Simulation summary

α-cristobalite SiO2 in P4_12_12, No. 92 / HSE06@PBE / theoretical E_gap: 7.4 eV [measured: SiO2 (amorphous, fused silica): band gap = 9.0 eV (298 K)]
Zn3S2Se in P3m1, No. 156, (11-20)-oriented surface, 7.7 Å thick / HSEsol / theoretical E_gap: 3.4 eV
Cd3SSe2 in Immm, (001) surface, 11.8 Å film / HSE / theoretical E_gap: 0.5 eV
CaBe2As2 in P-3m1, No. 164 / optB86b-vdW / theoretical E_gap: 0.6 eV
YScN2 in C2/m, No. 12, (010)-oriented surface, 6.6 Å thick / LDA / theoretical E_gap: 0.8 eV
Ba2ZrSnO6 in P4/mmm, No. 123 / GGA-PBEsol / theoretical E_gap: 3.3 eV [measured: BaZr0.5Sn0.5O3 (alloy, Pm-3m): band gap = 4.2 eV (UV-vis diffuse reflectance at room temperature)]
wurtzite GaN in P63mc, (10-10) surface, 8.4 Å film / PBE0@PBE / theoretical E_gap: 3.3 eV [measured: bulk GaN (2H, P63mc): band gap = 3.4 eV]
LiSnNO in Pca21 / HSE06@PBE / theoretical E_gap: 2.8 eV
hexagonal diamond Si in P6_3/mmc, No. 194, (0001)-oriented surface, 6.3-Å-thick slab passivated with hydrogen / GLLB-SC / theoretical E_gap: 2.0 eV [measured: bulk Si (4-layer polytype, P63/mmc): band gap = 1.2 eV (optical transmission)]
ordered Mg0.5Zn0.5GeO3 in C2/c, No. 15 / HSE06@PBE / theoretical E_gap: 4.3 eV
ordered NiGe0.5Si0.5 in Pmn2_1, No. 31, (100)-oriented surface, 5.0 Å thick / LDA / theoretical E_gap: 0.0 eV
orthorhombic GeSe, sheet, 3 ML / PBE0@PBE / theoretical E_gap: 2.0 eV [measured: GeSe (Pnma): band gap = 1.26 eV (nanostructure, 4 layers, diffuse reflectance)]